Calculated properties

When Cs5CuAs2 (R-3m) is calculated with PET-OMat-S (machine-learned potential), the average volume per atom is 40.6 Å³/atom. We ran BLYP on MnGaSi (I4/mmm) and found that its average volume per atom is 14.4 Å³/atom. We ran BEEF-vdW on AgScTe2 (#164) and found that its average volume per atom is 27.5 Å³/atom. When In3Ti (#139) is calculated with r²SCAN+rVV10, the average volume per atom is 20.8 Å³/atom. We ran DFT-HSE06 on RuBaAs (#129) (-2% isotropic strain within the (001) plane) and found that its average volume per atom is 28.1 Å³/atom. We ran TM on monoclinic zirconium(IV) oxide and found that its average volume per atom is 11.7 Å³/atom. When ZrO2 (P21/c) is measured, the volume is 11.74 Å³/atom (diffraction). We ran PET-OMat-S (machine-learned potential) on Ru4FeMnTi2 (#139) and found that its average volume per atom is 13.9 Å³/atom. We ran PET-OMAD-S+D3(BJ) (machine-learned potential) on zinc telluride (#164) and found that its average volume per atom is 25.6 Å³/atom. As measured, ZnTe (F-43m) has a volume of 28.08 Å³/atom (diffraction). When ZnHgAl (P4/nmm) is calculated with DFT-PBEsol, the average volume per atom is 18.3 Å³/atom. When Al2Sc (#194) is calculated with DFT-HSE06, the average volume per atom is 18.1 Å³/atom. We ran DFT-PBEsol on BiY2O2 (#139) (+1.5% [100] uniaxial strain) and found that its average volume per atom is 19.7 Å³/atom. We ran DFT-PBEsol on Al5Sb3As2 (Cm) and found that its average volume per atom is 26.5 Å³/atom. We ran PET-MAD-S 1.6 (machine-learned potential) on Pd4Si (#65) and found that its average volume per atom is 15.2 Å³/atom. We ran WC on Al2InN3 (#164) and found that its average volume per atom is 9.7 Å³/atom. When GdCuOSe (P4/nmm) is calculated with DFT-PBEsol, the average volume per atom is 16.1 Å³/atom. When CuSiAsS (#160) is calculated with DFT (LDA), the average volume per atom is 18.5 Å³/atom. When YLa2Ga3 (P4/mmm) is calculated with DFT-PBEsol, the average volume per atom is 24.3 Å³/atom. We ran DFT-r2SCAN on Ta6C5 (#12) (+2% isotropic strain within the (001) plane) and found that its average volume per atom is 12.3 Å³/atom. We ran DFT-PBEsol on MoMgN2 (#194) (-4.5% isotropic strain within the (10-10) plane) and found that its average volume per atom is 8.9 Å³/atom. In the lab, unstrained MoMgN2 (P63/mmc) shows a volume of 9.68 Å³/atom (298 K, diffraction). When BiLaO2I2 (#99) is calculated with DFT-HSE06, the average volume per atom is 27.3 Å³/atom. We ran DFT-PBEsol on Mg2CaS3 (#164) and found that its average volume per atom is 19.0 Å³/atom. When Cd6S3Se2Te (#157) is calculated with PET-OMat-S (machine-learned potential), the average volume per atom is 29.0 Å³/atom. We ran DFT-HSE06 on PtRuO4 (#65) (remark: doubtful) and found that its average volume per atom is 10.6 Å³/atom. When HgZnSe2 (#8) (+2% [001] uniaxial strain) is calculated with DFT (LDA), the average volume per atom is 25.0 Å³/atom. When SrVNO2 (P4mm) is calculated with DFT-HSE06, the average volume per atom is 12.6 Å³/atom. We ran DFT-r2SCAN on B3NP2 (#44) (+1.5% [010] uniaxial strain) and found that its average volume per atom is 9.7 Å³/atom. When AlIn3P2Sb2 (#6) is calculated with MACE-MPA-0 (machine-learned potential), the average volume per atom is 28.9 Å³/atom. When Pb5S4Se (#139) is calculated with BEEF-vdW, the average volume per atom is 28.4 Å³/atom. We ran HISS+SOC on Ir2WV (#65) and found that its average volume per atom is 14.1 Å³/atom. We ran LC-ωPBE on CsRbHCl (R3m) and found that its average volume per atom is 35.1 Å³/atom. We ran DFT-r2SCAN on B20 rhenium monosilicide and found that its average volume per atom is 13.6 Å³/atom. When it is measured, the volume is 13.61 Å³/atom (diffraction). When ZnAg2SiS4 (#82) is calculated with DFT-PBEsol, the average volume per atom is 20.2 Å³/atom.